Q: What does PBEsol give for Zr3Co2In3 (P-62m)?
A: The volume per atom is 18 Å³/atom.

Q: What does PBEsol give for AuAsF6 (Fm-3m)?
A: The volume per atom is 18 Å³/atom.

Task: estimate the rSCAN result for Au6InSn (Cmmm) ([100]–[010] shear strain: +2.25%).
Answer: reflectance (589 nm) 73.95 %, refractive index at 589 nm 1.720, Im(ñ) at 589 nm 4.360, refractive index at 193 nm 1.185 and Im(ñ) at 193 nm 1.755

Task: estimate the PET-OMat-S (machine-learned potential) result for V2CrMn3 (R-3m).
Answer: formation enthalpy -0.1 eV atom⁻¹

Task: estimate the AM05 result for Ni2Ag2In5Bi (P3m1) (biaxial ε∥ = +1.5%, (0001) plane) (remark: doubtful).
Answer: DOS near EF (about ±0.2 eV) 0.478 states/eV per atom

Q: What does r2SCAN give for Sc5IrIn4 (P4/mmm) (+1% biaxial strain in the (001) plane, other dimensions held)?
A: The DOS near EF (about ±0.2 eV) is 0.747 states/eV per atom, the ΔE vs. the undeformed cell is 1.691 meV/atom and the mean biaxial stress (tension positive) is 1.525 GPa.

Task: estimate the r2SCAN result for TlSbSeTe (R3m).
Answer: formation enthalpy -0.3 eV atom⁻¹

Task: estimate the HSE06 result for zircon-type ScVO4 (I41/amd) (-1.2% uniaxial strain along [001]).
Answer: length of lattice vector a 6.813 Å, cell length c 6.035 Å, ρ 3.791 g/cm^3, average nearest-neighbor distance 1.767 Å, shortest Sc nearest-neighbour distance 2.146 Å and distance from scandium to the furthest atom in its first coordination sphere 2.339 Å
When unstrained ScVO4 (I41/amd) is measured, a = 6.78, c = 6.135 Å (powder) and the density is 3.6 g/cm³.